compound  symmetry  case  method  remark  result  expt.
LiSr10Au3O15  Cm  -  r2SCAN+rVV10  -  magnetic moment per atom 0.0 μB per atom  -
monoclinic AlGe₂Hf₃LaO₁₈Sr₅  P2₁/m  -  DFT-r2SCAN  -  high-frequency relative permittivity 4.07; frequency of the lowest Γ-point optical mode -63 cm^-1; maximum zone-center phonon frequency with LO-TO splitting 833 cm^-1  -
trigonal AsO₆SiTl(21̄1̄2) surface  P312  -  r2SCAN+rVV10  about 0.5 eV less on a face of like energy  semi-local DFT ionization potential (IP) 8.40 eV; electron affinity (semilocal DFT) 6.40 eV  -
trigonal C₄Nb₆Sn₃  P3̄1m  -  r2SCAN+rVV10  -  crystal density 8.14 g/cm³; formation energy with respect to competing phases 38 meV/atom; cohesive energy 6.81 eV/atom; N(EF) 0.33 per eV per atom  -
orthorhombic Nd₂Ni₂Sn(112) surface  Immm  NM calculation  DFT-r2SCAN  -  E_surf 1.0 J/m2  -
orthorhombic MnNi₄Pr  Cmmm  -  DFT-r2SCAN  -  crystal density 8.16 g/cm³; formation energy with respect to competing phases 5 meV/atom; N(EF) 0.65 per eV per atom  -
orthorhombic AgHgO₄V  Fdd2  gap: HSE06, wavelength: 355, thickness: 500  an independent-particle absorption spectrum (r2SCAN, shifted to HSE06's gap)  -  calculated energy of the absorption threshold above the fundamental gap 0.12 eV; refractive index at a wavelength of 355 nm 2.48; birefringence (λ = 355 nm) 0.478  -
2H-NbTe₂  -  -  r2SCAN+rVV10  -  cell volume per atom 27 Å³ per atom  NbTe2 (C2/m): volume 26.20 Å³/atom (diffraction)
tetragonal Co₂Pd₂Ta₃(107) surface  I4/mmm  -  DFT-r2SCAN  -  E_surf 2.5 J/m2  -
tetragonal Pd₁₆Ta₅Ti₇  P4/mmm  -  DFT-r2SCAN  -  crystal density 11.12 g/cm³; formation energy with respect to competing phases 3 meV/atom; cohesive energy 5.48 eV/atom; N(EF) 0.70 per eV per atom  -
rhombohedral O₁₂PbRb₂W₃  R32  -  DFT-r2SCAN  -  shear modulus of elasticity 47 GPa; E-modulus 119 GPa  -
trigonal S₁₈Zn₁₉(101̄1) surface  P3m1  -  DFT-r2SCAN  may be polar  E_surf 1.0 J/m2  -
rhombohedral Ni₂Si₃Zn  R3m  -  DFT-r2SCAN  -  enthalpy of formation -0.3 eV/atom  -
RbF  P63/mmc  -  DFT-r2SCAN  -  ε∞ (r2SCAN) 2.07  RbF (Fm-3m): electronic permittivity 1.93 (293 K)
monoclinic Fe₂Ni₁₃O₁₆  C2/m  -  DFT-HSE06  -  calculated energy gap 3.2 eV  -
rhombohedral In₂Ni₄O₁₂RhSb  R3  -  r2SCAN+U  the magnetic order is undecided  magnetic moment per atom 0.3 μB per atom  -
cubic IrY₂(211) surface  Fm3̄m  -  DFT-r2SCAN  -  E_vac − EF 2.9 eV  -
Cd2Zn2Ti9N8  P-3m1  face: (0 1 6)  DFT-r2SCAN  -  Wulff-averaged surface energy 0.86 J/m2; Wulff area ratio A_{hkl}/A_total for the dominant form 57 %; equilibrium crystal shape (ECS) flatness 3; elongation of the equilibrium morphology 1; Wadell sphericity of the Wulff polyhedron 0.70; formation energy ΔEf for a 5 nm crystallite -1.411 eV/atom  -
monoclinic AsSe₂  C2  -  G0W0@r2SCAN (with r2SCAN's spin-orbit coupling added)  -  calculated direct bandgap Eg,dir (G0W0 with SOC) 1.95 eV; calculated G0W0+SOC direct–fundamental gap difference 0.10 eV  -
trigonal H₃Mo₃N  P3̄m1  -  DFT-r2SCAN  -  enthalpy of formation 0.0 eV/atom  -
cubic Mg₂O₈Ti₃  P4₃32  -  a learned potential, on slabs that it relaxed and DFT didn't  -  weighted surface energy ⟨γ⟩ from the Wulff construction (slabs optimised with an ML potential, not with DFT) 1.08 J/m2; surface area share of the dominant form in the equilibrium morphology (slabs relaxed by ML potential, not DFT) 90 %; equilibrium morphology flatness from MLFF-optimised slabs without DFT re-optimisation 1; equilibrium morphology elongation (slabs optimised with an ML potential, not with DFT) 1; Wulff particle sphericity Ψ (surface slabs relaxed by a machine-learning force field, not DFT) 0.93  -
orthorhombic CoGe₂Sr(110) surface  Cmcm  -  DFT-r2SCAN  on (110), nearest to Ge and Sr  ΔE‡_diss from NH₃(g) (r²SCAN) 0.19 eV; transition-state energy ETS for dissociative adsorption of NH₃ (r²SCAN) 0.19 eV; adsorption energy ΔE_ads of NH₃ dissociated into neighboring fragments, calculated with r2SCAN -0.60 eV  -
tetragonal Al₂NiPd  P4/mmm  -  DFT-r2SCAN  -  enthalpy of formation -0.8 eV/atom  -
Ni(IO3)2  Pa-3  -  r2SCAN+U  -  enthalpy of formation -0.6 eV/atom  Ni(IO3)2 (phase not stated): formation enthalpy -116.9 kcal/mol (298 K)
rhombohedral HfMg₂O₆Zr  R3  -  DFT-HSE06  -  calculated minimum direct band gap 6.52 eV; crystal density 5.97 g/cm³; formation energy with respect to competing phases 60 meV/atom  -
Ti2CrOs3  P-3m1  -  DFT-r2SCAN  -  bulk modulus K 265 GPa  -
monoclinic Cu₃IrO₆Sc₂  C2/m  -  r2SCAN+U  -  enthalpy of formation -2.0 eV/atom  -
rhombohedral Cs₂In₆Sc₁₁  R3̄m  -  r2SCAN+rVV10  the magnetic order is undecided  max. atomic moment 0.44 Bohr magnetons; saturation magnetisation μ_0M_s 0.08 T; absolute spin polarisation at the Fermi level 76 %; min(E_non-FM) − EFM 0.0 meV per magnetic atom  -
Rb3Ac2AuS4  P21/c  neutral S vacancy, S-rich  DFT-r2SCAN  -  formation energy E_f 5.2 eV  -
monoclinic NdO₄Ta  P2₁/c  -  DFT-HSE06  4f levels left out  calculated minimum direct band gap 5.36 eV  -
orthorhombic F₄GdK  -  -  DFT-HSE06  -  calculated minimum direct band gap 9.50 eV  -
monoclinic BaCa₄InPt₂  C2/m  -  DFT-r2SCAN  -  magnetic moment per atom 0.0 μB per atom  -